GeSiN$_{2}$O (space group Cm) | SevenNet-l3i5 (machine-learned potential) | average volume per atom: 13.0 Å³ per atom
Mn$_{2}$ZnAl (space group P4/mmm) | PBEsol | D(E) averaged from about 0.2 eV below to about 0.2 eV above E$_{F}$: 0.727 states/eV per atom | Fermi-surface average of v$_{F}$: 3.599 10⁵ m/s | spin polarisation in the vicinity of the Fermi level: -50.97 % | maximum spin magnetic moment on a single atom: 2.622 μ_B
AuCu3-type LuPd$_{3}$(1 1 1) surface, film thickness 6.9 Å | PBE (remark: doubtful: it includes the strain energy of another functional's geometry) | surface energy: 1.39 J/m²
PtSeTe (space group P3m1), neutral Pt-on-Se antisite, 27-atom cell, from the pure elements | PET-OMAD-S (machine-learned potential) | formation energy: 1.28 eV
In$_{6}$Te$_{2}$Se$_{3}$S (space group Cm), freestanding sheet, layer number N = 1 | revPBE+D3(BJ) (remark: doubtful: it includes the strain energy of another functional's geometry) | formation enthalpy: -0.34 eV/atom
NiPt, (110) film, about 8 Å thick ({100} on the underlying cubic axes), with Sn for the outermost Pt | PBE | work function: 4.39 eV
CuGaSiO₄ (space group Cc, no. 9) | PBEsol0 | computed maximum bandgap in the neighbourhood of the Fermi energy: 2.509 eV | computed HOMO-LUMO gap: 2.509 eV
MgGaAlO$_{4}$ (space group Imma) | LAK | computed maximum bandgap in the neighbourhood of the Fermi energy: 4.951 eV | computed HOMO-LUMO gap: 4.951 eV
ordered Hf$_{0.5}$Ti$_{0.5}$N (space group C2/m) | PBE (remark: doubtful: it includes the strain energy of another functional's geometry) | formation enthalpy: -1.77 eV/atom
Mg$_{6}$Zn$_{6}$S$_{5}$ClSe$_{6}$ (space group Cm), near configuration | PBE | minimum distance between the two chlorine atoms: 4.082 Å
LiCrSSe (space group R3m), (11-20) surface, 3.6 Å film | PBE | mean nearest-neighbour (NN) spacing: 2.349 Å | film thickness measured between the outermost atomic centers: 2.555 Å | shortest interatomic contact: 2.284 Å
CrSiTe3, neutral Si-on-Cr antisite in a sheet, 30-atom cell | r2SCAN (remark: doubtful: the moment doesn't fit the electron count, so bands are partly filled on this k-mesh) | total magnetic moment per cell: 14.5 μ_B | maximum spin magnetic moment on a single atom: 3.330 μ_B
BiTaO4 (space group I41/amd) | HSE06@PBE | computed smallest valence-to-conduction band gap at the same k-point: 4.526 eV [experiment: BiTaO4 (P-1): band gap 2.77 eV (powder, UV-visible diffuse reflectance)]
zinc(II) oxide (ZnO) (space group F$\bar{4}$3m), (1 1 0) surface, film thickness 4.9 Å | Tersoff (force field) | surface energy: 0.65 J/m²
body-centered cubic gold(1 1 0) surface, film thickness 6.9 Å | PBEsol (remark: doubtful) | D(E) averaged from about 0.2 eV below to about 0.2 eV above E$_{F}$: 0.309 states/eV per atom
rubidium fluorosulfite(001) surface (space group P2₁/m), slab thickness = 20.4 Å | PBEsol | electron affinity χ: 2.28 eV
dipotassium monofluorophosphate (K$_{2}$PO$_{3}$F) (space group Pnma), neutral missing K atom (8-fold site), 28-atom supercell, elemental reference states | optB86b-vdW (remark: doubtful: it includes the strain energy of another functional's geometry) | formation energy: 4.97 eV
delafossite silver aluminum oxide (space group R$\bar{3}$m) | HSE06@PBE | computed maximum bandgap in the neighbourhood of the Fermi energy: 2.736 eV | computed HOMO-LUMO gap: 2.736 eV [experiment: band gap 3.2 eV (3-layer polytype, powder, diffuse reflectance)]
LaYTaNbO8 (space group P2) | PBE (remark: doubtful) | average electron effective mass: 2.92 m_e
21R-carborundum, C-site B (site 5 of 7), doped with 4.76% boron | RPBE+D3 (remark: doubtful) | total magnetic moment per cell: 0.000 μ_B | maximum spin magnetic moment on a single atom: 0.000 μ_B
beta-aluminum trifluoride, neutral missing F atom (site 2 of 4), fluorine-rich, 24 atoms/cell | PBE | formation energy: 6.65 eV
In$_{2}$CTe(11$\bar{2}$0) surface (space group R3m), film thickness 7.9 Å | PBEsol+D3(BJ) | electron affinity χ: 4.06 eV
ordered Zr$_{0.5}$Ti$_{0.5}$O$_{2}$(0 1 0) surface (space group P2/c), film thickness 11.0 Å | PBE | electron affinity χ: 3.11 eV
TaW(0 1 0) surface (space group Cmmm), film thickness 6.9 Å | RPBE | D(E) averaged from about 0.2 eV below to about 0.2 eV above E$_{F}$: 0.959 states/eV per atom
cubic rubidium trifluorozincate | PW91 | computed maximum bandgap in the neighbourhood of the Fermi energy: 4.088 eV | computed HOMO-LUMO gap: 4.088 eV
Mg$_{2}$H$_{2}$O$_{3}$ (space group P$\bar{3}$m1), freestanding sheet, 3L | PBE0@PBE | computed band gap: 5.00 eV
MgCdZn3Se5 (space group R3m), (11-20) surface, 8.2 Å film | HSE06 | valence band maximum below the vacuum level: 6.47 eV
HfSnSe$_{4}$ (space group C2/m), freestanding sheet, layer number N = 1 | LDA | work function: 6.02 eV
barium lithium fluoride (LiBaF$_{3}$) (space group Pm$\bar{3}$m) | PBE | a: 4.030 Å | D$_{calc}$: 5.106 g/cc | mean nearest-neighbour (NN) spacing: 2.182 Å | average distance from Li to its 6 nearest neighbors: 2.015 Å [experiment: a = 3.996 Å (inverse cubic perovskite, X-ray powder diffraction), density 5.2 g/cm³]
B27 iron monoboride(0 0 1) surface, film thickness 6.0 Å | PBE | net spin moment: 0.89 Bohr magnetons per atom
TiMoTe$_{4}$ (space group Pmn2$_{1}$), freestanding sheet, 2L | LDA | computed band gap: 0.00 eV
face-centered cubic indium metal(0 0 1) surface, film thickness 9.2 Å | LDA | work function: 4.31 eV [experiment: In (I4/mmm): work function 4.09 eV (polycrystal, photoelectric effect)]